At the HSE06@PBE level, the (1 0 0) CsLiO4Te surface [I-4, no. 82] (12.1 Å film) shows a theoretical bandgap energy of 4.5 eV.
At the GGA-PBEsol level, the (1 0 0) O4TiZr surface [C2/m, no. 12] (6.1 Å film) shows a theoretical bandgap energy of 3.6 eV. Experimentally, bulk O4TiZr (alloy, Pbcn) has a band gap of 3.65 eV (diffuse reflectance at room temperature).